DFT results

| formula | space group | system | method | theoretical bandgap [eV] | experiment |
|---|---|---|---|---|---|
| Li8PbO6 (octalithium plumbate) | R-3 | under 2.5 GPa | LAK | 3.11 | - |
| AsCoLaO | P4/nmm | under 4 GPa | DFT-HSE06 | 0.00 | AsCoLaO (P4/nmm) at ambient pressure: band gap = 0 eV (metallic, no gap) |
| ordered Sb2Se0.5Te2.5 | Cm | under 8 GPa | r2SCAN0 | 0.00 | - |
| Ba2BiNbO6 | P4/mmm | under 4.5 GPa | WC | 0.00 | Ba2BiNbO6 (double perovskite, R-3): band gap = 2.8 eV (film, 300 K, UV-vis-NIR absorption) |